Compound & Symmetry & Case & Theory & Remark & Result & measured \\
\hline
SrCoPO$_{2}$ & P4/mmm & - & PET-OMat-S (machine-learned potential) & without LO-TO splitting & highest zone-center phonon 402 cm-1 & - \\
Cd$_{2}$SSe & Cm & Cm atomic arrangement with 50% mixed pairs & PBEsol & doubtful: it includes the strain energy of another functional's geometry & formation energy -0.58 eV/atom & - \\
cubic CsPbBr$_{3}$ & - & under +4.5% shear between [110] and [001] & GLLB-SC & - & hole mass (harmonic mean over directions) 0.179 m_e & unstrained CsPbBr3 (Pnma): hole mass = 0.26 m_e (angle-resolved photoelectron spectroscopy) \\
K$_{2}$Fe$_{4}$GeO$_{9}$ & C2 & - & r2SCAN & - & magnetic moment 0.00 μB/atom & - \\
GeSi$_{5}$ & Imm2 & +3% uniaxial deformation along [001] & Tersoff (force field) & - & energy relative to the unstrained cell 5.509 meV/atom; uniaxial stress, positive in tension 2.925 GPa & - \\
Mo$_{2}$CoNiSi$_{2}$ & R-3m & - & PBEsol & - & formation energy 0.06 eV/atom & - \\
TaCu & Pm-3m & starting from the CsCl-type structure & MS2 & doubtful: it includes the strain energy of another functional's geometry & energy relative to the CuPt type structure -113.2 meV/atom & - \\
Ba$_{3}$In$_{2}$O$_{3}$S$_{3}$ & Imm2 & - & PBEsol0 & - & theoretical band gap 2.32 eV & - \\
CaAl$_{2}$HfO$_{6}$ & P4/mmm & - & PBE & - & lowest optical phonon at the zone centre (negative if imaginary) -206.0 cm⁻¹ & - \\
Ca2ZrSnO6 & P4/mmm & - & AM05 & - & formation energy -2.66 eV/atom & - \\
RuNi$_{2}$ & Fm-3m & - & PET-OMat-S (machine-learned potential) & - & formation energy 0.77 eV/atom & - \\
Ca$_{2}$TiZrO$_{6}$ & P4/mmm & 4.5 GPa & PBEsol & - & lattice constant a 3.963 Å; lattice constant c 7.859 Å; density 4.242 g/cm³; mean distance to the nearest neighbour 2.090 Å; mean distance from the Ca site to its 12 nearest neighbours 2.796 Å & - \\
ZrCrN2 & P4/mmm & - & PBE & - & magnetic moment 0.73 μB/atom & - \\
LaCuNCl & R3m & at 1.5 GPa & PBE & without LO-TO splitting & highest zone-center phonon 648 cm-1 & - \\
VSnS$_{3}$Se & P2$_{1}$/m & - & LDA & - & magnetic moment 0.12 μB/atom & - \\
GeSi$_{2}$O$_{6}$ & C222 & -1% uniaxial deformation along [001] & LDA & - & theoretical band gap 4.63 eV & - \\
Hf$_{5}$Al$_{2}$C$_{3}$ & R-3m & -3.6% (0001) biaxial strain & PBE & doubtful & density of states within about 0.2 eV of the Fermi level 0.294 states/eV per atom & - \\
ZrO2 & C2/m & - & LDA & - & theoretical band gap 4.32 eV & ZrO2 (phase not stated): band gap = 5.8 eV \\
In$_{3}$Ga$_{2}$Sb$_{3}$As$_{2}$ & Imm2 & - & PBE & - & formation energy -0.16 eV/atom & - \\
BaHgO$_{2}$ & R-3m & +0.8% uniaxial deformation along [1-100] & HSE06@PBE & - & theoretical smallest direct gap 4.190 eV & - \\
AuAgCd$_{2}$ & Fm-3m & constrained to the AuAgZn$_{2}$ lattice & RPBE & - & density of states within about 0.2 eV of the Fermi level 0.224 states/eV per atom; mean Fermi velocity 15.24 10⁵ m/s & - \\
Pt2Ni5 & R-3m & no spin & PBEsol & - & energy relative to the ferromagnetic start 51.33 meV per Ni atom & - \\
NiFe & R-3m & +2% uniaxial strain along [11-20], other dimensions held & PBEsol & - & magnetic moment 1.56 μB/atom & unstrained Fe0.5Ni0.5 (alloy, Fm-3m): saturation moment per atom = 1.56 μB (single crystal, 300 K, disordered, volume magnetization) \\
Cs$_{2}$SnCdI$_{6}$ & P4/m & +0.75% (100) biaxial strain & HSE06@PBE & - & theoretical smallest direct gap 2.083 eV & - \\
SiGe & P-3m1 & - & PET-MAD-S 1.6 (machine-learned potential) & - & volume 21.4 Å³/atom & - \\
YScSb4 & Amm2 & at 0.5 GPa & PBE & - & density of states within about 0.2 eV of the Fermi level 0.541 states/eV per atom & - \\
CeTe$_{3}$ & - & freestanding sheet, ε$_{biax}$ = -1% in plane & LDA & - & largest spin moment on one atom 0.658 μB; energy relative to the unstrained cell 3.441 meV/atom; mean in-plane stress, positive in tension -2.257 N/m & - \\
C36 NbCo$_{2}$ & P6$_{3}$/mmc & - & PBEsol & - & density of states within about 0.4 eV of the Fermi level 1.498 states/eV per atom & - \\
GaAlN$_{2}$ & R3m & ε$_{biax}$ = +3% in the (11-20) plane, all other strains zero & PET-MAD-S 1.6 (machine-learned potential) & without LO-TO splitting & highest zone-center phonon 667 cm-1 & - \\
Ni3AgIn6 & P3m1 & -2.4% biaxial strain in the (11-20) plane & LAK & - & theoretical band gap 0.00 eV & - \\
WMoS4 & - & sheet, +0.8% uniaxial strain along a shortest lattice vector & GFN1-xTB (tight binding) & - & theoretical band gap 1.62 eV & - \\
Li$_{2}$S & Pn-3m & - & PBEsol & - & hole mass (harmonic mean over directions) 2.438 m_e & - \\